DFT results

Task: estimate the vdW-DF-C09 result for AlIrLu (space group P$\bar{6}$2m) (-3.6% (0001) biaxial strain) (remark: doubtful).
Answer: E$_{strained}$ − E$_{unstrained}$ 15.29 meV per atom

Q: What does PBEsol give for GaInP$_{2}$ (space group P3m1) (+1.5% (0001) biaxial strain, out-of-plane dimension fixed)?
A: The electron effective mass m* is 0.07 m_0.
When GaInP2 (alloy, F-43m) is measured, the electron mass is 0.092 m_e (film, optically detected cyclotron resonance).

Task: estimate the B3LYP result for Cr$_{2}$Cu$_{2}$O$_{7}$ (space group C2/m).
Answer: theoretical min. direct gap 0.989 eV

Q: What does LDA give for a two-dimensional (2D) nanosheet of HfS$_{2}$?
A: The CBM depth below vacuum is 5.45 eV.

Q: What does r2SCAN+D4 give for Al$_{4}$B$_{3}$GaSb$_{8}$ (space group Cm) (remark: doubtful: it includes the strain energy of another functional's geometry)?
A: The formation energy per atom is 0.15 eV atom⁻¹.

Q: What does r2SCAN give for Ga$_{2}$P$_{2}$Se$_{3}$Te$_{3}$ (space group P2/m) (remark: doubtful: it includes the strain energy of another functional's geometry)?
A: The formation energy per atom is -0.06 eV atom⁻¹.

Task: estimate the rev-vdW-DF2 result for O$_{4}$Ru (space group C2/c) (-0.75% [100] uniaxial strain).
Answer: E$_{onset}$ (α = 10 μm⁻¹) 2.539 eV, R(589 nm) 26.29 %, refractive index at 589 nm 3.105, extinction coefficient k at 589 nm 0.000, refractive index at 193 nm 1.749 and extinction coefficient k at 193 nm 0.806

Task: estimate the PET-OMat-S+D3(BJ) (machine-learned potential) result for Al$_{3}$BGa$_{3}$Sb$_{7}$ (space group R3m).
Answer: modulus of rigidity (Hill average) 29.38 GPa, VRH Young's modulus 74.94 GPa, elastic stiffness constant C$_{11}$ 97.43 GPa, elastic stiffness constant C$_{12}$ 35.26 GPa, elastic stiffness constant C$_{13}$ 30.78 GPa and elastic stiffness constant C$_{33}$ 112.7 GPa

Task: estimate the r2SCAN result for Ca$_{2}$LuO$_{6}$Ru (space group C2/m).
Answer: V/N 12.7 Å³ per atom

Q: What does r2SCAN give for Mn$_{3}$V$_{4}$ (space group R$\bar{3}$m)?
A: The N(E) within ~0.2 eV of E$_{F}$ is 0.556 states/eV per atom.

Q: What does BLYP+D3 give for SeSr$_{4}$Te$_{3}$ (space group Cmmm) (-2.4% [100] uniaxial strain) (remark: doubtful)?
A: The electron effective mass m* is 0.33 m_0.

Task: estimate the HSE06 result for RhNiZnGa (space group F-43m) (+3.6% biaxial strain in the (110) plane, other dimensions held).
Answer: N(E) within ~0.2 eV of E$_{F}$ 0.352 states/eV per atom, average electron speed at the Fermi level 6.026 10⁵ m/s, E$_{strained}$ − E$_{unstrained}$ 36.84 meV per atom and average in-plane normal stress (+ tensile, − compressive) 11.56 GPa